Calculated properties

- wurtzite CdS: PBEsol average volume per atom 24.6 Å³/atom [measured: volume 25.12 Å³/atom (diffraction)]
- tetragonal ordered CaSn0.5Ge0.5F4 in P4mm: vdW-DF-C09 (remark: doubtful) orientationally averaged effective hole mass (harmonic average) 2.634 mₑ
- Sc2InAl2N5 in Immm, +3% uniaxial strain along [100]: r²SCAN average volume per atom 10.8 Å³/atom
- In6GaP7 in R3m: GFN1-xTB (tight binding) K_0 69 GPa
- GaTe, nanosheet, in-plane uniaxial ε = +6%, ⊥ shortest lattice translation, other dimensions kept constant: PBE orientationally averaged effective hole mass (harmonic average) 1.286 mₑ, strain-induced change in total energy 20.47 meV atom⁻¹, uniaxial membrane stress (negative in compression) 2.863 N/m
- polar orthorhombic HfO2 in Pca21: GW (G0W0@PBE) calculated minimum direct band gap 6.253 eV [measured: HfO2 (phase not stated): smallest direct gap 5.9 eV]
- monoclinic TaNb2AsO10 in Pm: TPSS orientationally averaged effective hole mass (harmonic average) 1.685 mₑ
- hexagonal GaBNP in P-6m2, keeping the AlBNP lattice: PBE+D3(BJ) (remark: without LO-TO splitting) highest optical phonon frequency at Γ 1022 cm^-1
- GeSiO4 in C2221: PBE orientationally averaged effective hole mass (harmonic average) 2.646 mₑ
- rhombohedral BiRuO3 in R3c: PBEsol average volume per atom 11.8 Å³/atom
- calcite-type CoCO3, +1.5% uniaxial strain parallel to [0001]: r²SCAN average volume per atom 9.3 Å³/atom [measured: unstrained CoCO3 (R-3c): volume 9.37 Å³/atom (diffraction)]
- hexagonal Li8SnO6 in P63cm: LDA second-order elastic constant C33 140.1 GPa, second-order elastic constant C44 56.24 GPa, VRH Poisson's ratio 0.263, aggregate compressional wave velocity V_P 6.692 km/s, transverse wave speed c_T in a polycrystalline solid 3.794 km/s, θ_D from the mean sound velocity 596.3 K
- MoW5 in Cmmm: SevenNet-l3i5 (machine-learned potential) average volume per atom 16.2 Å³/atom
- Y2HfGeO7 in Cm: MACE-MPA-0 (machine-learned potential) frequency of the lowest Γ-point optical mode (negative values denote imaginary frequencies) 93.93 cm^-1
- β-Ga2O3: HSE06@PBE calculated minimum direct band gap 3.660 eV [measured: smallest direct gap 4.9 eV (β, ARPES)]
- tetragonal SrHfO3 in I4/mcm: r²SCAN energy per atom referenced to the Cmcm structure 0.93 meV atom⁻¹